Simulation summary

C6 Nb1 Ta2 Ti2 V1 (Amm2) (uniaxial [001] strain of -3%) was studied in CHGNet 0.3.0 (machine-learned potential), where its average volume per atom equals 10.6 Å³/atom.
Within DFT-PBEsol, Li4AsH (I41/a) (-2.25% uniaxial strain along [001]) (remark: without LO-TO splitting) is found to have an ω_max(Γ) of 936 cm⁻¹.
LiSbS3 (R3c) was studied in DFT-PBE (remark: doubtful), where its electron effective mass m* equals 0.59 m_e.
Si2 Sn1 Sr1 (P4/mmm) (under 0.5 GPa) was studied in MS2, where its near-Fermi-level density of states (DOS, window half-width ≈ 0.2 eV) equals 0.396 states/eV per atom.
wurtzite cadmium telluride (P6_3mc) (under 1.5 GPa) was studied in DFT-PBEsol, where its theoretical bandgap equals 0.76 eV. In the lab, CdTe (P63mc) shows a band gap of 1.47 eV (film, UV-Vis absorption).
Al3 O6 Y1 (C2/m) (-3.6% (001) biaxial strain, out-of-plane dimension fixed) was studied in DFT-r2SCAN, where its average distance from each atom to its closest neighbor equals 1.792 Å, its min. Y–1NN distance equals 2.179 Å and its longest center-to-vertex distance in the Y coordination polyhedron equals 2.307 Å.
YFeO3 (yttrium orthoferrite) (Pm-3m) was studied in DFT-PBEsol, where its heat of formation equals -2.32 eV atom⁻¹.
Within DFT-PBEsol, Ge2 Ni1 Pd1 (Pmn2_1) is found to have an a of 3.518 Å, a cell length b of 5.537 Å, a lattice parameter c of 5.979 Å, a density of 8.850 g/cm^3, an average distance from each atom to its closest neighbor of 2.406 Å and a min. Pd–1NN distance of 2.398 Å.
Within DFT-PBE, a nanosheet of As1 Ge1 Se1 (+2% in-plane uniaxial strain perpendicular to the shortest lattice vector) is found to have a lowest optical phonon frequency at Γ (imaginary shown as negative) of 28.50 cm⁻¹.
Al1 Fe2 Mn1 (I4/mmm) ((100)-plane biaxial strain: +1%) was studied in DFT-PBEsol, where its theoretical bandgap equals 0.00 eV.
Within DFT-PBE, Al1 Ga1 In3 Sb5 (Cm) ((100)-plane biaxial strain: +1.5%) is found to have an energy difference ΔE with respect to the unstrained lattice of 3.517 meV per atom and a mean in-plane normal stress in the tension-positive convention of 1.121 GPa.
Within PBE+D3(BJ), S4 Sn1 Ti1 (P2/m) (in the unit cell of ZrSnS4) (remark: without LO-TO splitting) is found to have an ω_max(Γ) of 321 cm⁻¹.
GeSe (germanium selenide) (P6_3mc) was studied in DFT-r2SCAN, where its average volume per atom equals 28.4 Å³/atom. Measurements on GeSe (Pnma) find a volume of 22.91 Å³/atom (diffraction).
Within PBE+D3(BJ), Bi2Te2S (R-3m) (+2.4% biaxial strain in the (0001) plane) is found to have an energy difference ΔE with respect to the unstrained lattice of 7.653 meV per atom and a mean in-plane normal stress in the tension-positive convention of 1.643 GPa.
Li2 Nb1 O6 Ta1 (R3) (+2.4% (0001) biaxial strain, out-of-plane dimension fixed) was studied in DFT-PBE, where its average distance from each atom to its closest neighbor equals 1.961 Å, its min. O–1NN distance equals 1.902 Å and its longest center-to-vertex distance in the O coordination polyhedron equals 2.312 Å.
Within DFT-PBEsol, Fe1 Ni1 Pt2 (P4/mmm) (uniaxial [001] strain of +2%) is found to have an average volume per atom of 13.3 Å³/atom.
Within DFT (LDA), Co2 Ni1 Ru1 (P4/mmm) is found to have a near-Fermi-level density of states (DOS, window half-width ≈ 0.2 eV) of 1.537 states/eV per atom, an average vF of 2.823 10⁵ m/s, a spin polarization P close to the Fermi level of -1.14 % and a maximum local spin moment of 1.010 μB.
Au1 Ga1 Se1 Te1 (I2_12_12_1) was studied in PET-OMat-S (machine-learned potential) (remark: without LO-TO splitting), where its ω_max(Γ) equals 202 cm⁻¹.
HfTiO4 (hafnium titanate) (C2/m) ((001)-plane biaxial strain: +4.5%) was studied in DFT-PBEsol, where its a equals 13.21 Å, its cell length b equals 4.037 Å, its lattice parameter c equals 6.611 Å, its density equals 5.746 g/cm^3, its average distance from each atom to its closest neighbor equals 1.940 Å and its min. Ti–1NN distance equals 1.738 Å. In the lab, unstrained HfTiO4 (Pbcn) shows a density of 7.21 g/cm³.
orthorhombic tridymite (silica) (C222_1) was studied in GLLB-SC, where its electron effective mass m* equals 0.59 m_e. Measurements on SiO2 (amorphous) find an electron mass of 0.5 m_e (film, tunnelling effective mass, thermally grown thin oxide, Fowler-Nordheim tunnelling).
Hf1 O6 Sn1 Zn2 (R3) was studied in MACE-MPA-0 (machine-learned potential), where its G_VRH equals 78.88 GPa, its Hill-averaged Young's modulus equals 197.2 GPa, its elastic modulus C11 equals 277.3 GPa, its elastic modulus C12 equals 107.6 GPa, its elastic modulus C13 equals 70.52 GPa and its elastic modulus C33 equals 174.2 GPa.
Ge4 Si3 Sn1 (Amm2) was studied in SevenNet-0 (machine-learned potential), where its heat of formation equals 0.03 eV atom⁻¹.
As1 Ba2 Br2 Cs1 (P-6m2) (+1.5% (0001) biaxial strain, out-of-plane dimension fixed) was studied in DFT-PBEsol, where its energy difference ΔE with respect to the unstrained lattice equals 2.841 meV per atom and its mean in-plane normal stress in the tension-positive convention equals 0.779 GPa.
Within DFT-PBEsol, Be1 Te4 Zn3 (P3m1) (strained +1.8% in shear between [1-100] and [0001]) is found to have an average distance from each atom to its closest neighbor of 2.551 Å, a min. Be–1NN distance of 2.444 Å and a longest center-to-vertex distance in the Be coordination polyhedron of 2.535 Å.